- Ag3PSe4 (Pmn2_1, No. 31), Bi_P defect, site fraction 1/4: M11 theoretical energy of the lowest unoccupied state relative to the highest occupied state 4.385 eV
- K2PbHgCl6 (R3, No. 146), Ba_K defect (site 2 of 2), site fraction 1/6: PBEsol substitution energy E_sub -1.75 eV
- cinnabar-type HgSe (P3_221, No. 154), Zr_Hg defect, site fraction 1/12: HLE16 theoretical largest spacing between adjacent energy levels near the Fermi level 0.317 eV, theoretical energy of the lowest unoccupied state relative to the highest occupied state 0.000 eV [measured: undoped HgSe (F-43m): band gap = 0.0 eV (zero-gap material)]
- Sr2Au (I4/mcm, No. 140), V_Au^0 defect, calculated in a cell of 24 atoms: r²SCAN electronic DOS in a window of about ±0.4 eV centered on the Fermi energy 0.771 states/eV per atom
- Sc2Rh4ZnSn (R-3m, No. 166): PET-OMat-S (machine-learned potential) bulk modulus B_0 151 GPa
- YbAuSb(10-10) surface (P6_3mc, No. 186), 8.1 Å slab: r²SCAN (remark: 4f levels left out) E_vac − E_CBM 4.17 eV
- 9R-BaRuO3, As_O defect (site 1 of 2), site fraction 1/18: HSE06 (remark: doubtful: this method may have relaxed the cell to another structure than the given one) electronic DOS in a window of about ±0.4 eV centered on the Fermi energy 0.215 states/eV per atom
- RhPdGa (I4mm, No. 107), Rh_Ga^0 defect, calculated in a cell of 27 atoms: BEEF-vdW electronic DOS in a window of about ±0.4 eV centered on the Fermi energy 0.802 states/eV per atom
- tetragonal AgGaS2: r²SCAN V/N 21.5 Å3/atom [measured: volume = 21.15 Å³/atom (diffraction)]
- YLuO3(10-11) surface (R-3, No. 148), 9.3 Å slab: r²SCAN E_vac − E_CBM 1.52 eV
- TiMoVO6(1 0 0) surface (P4_2nm, No. 102), 9.4 Å slab: r²SCAN E_vac − E_CBM 5.42 eV
- Cd2Hg3S3Se2 (Imm2), neutral Li interstitial, 30-atom cell: r²SCAN theoretical energy of the lowest unoccupied state relative to the highest occupied state 0.000 eV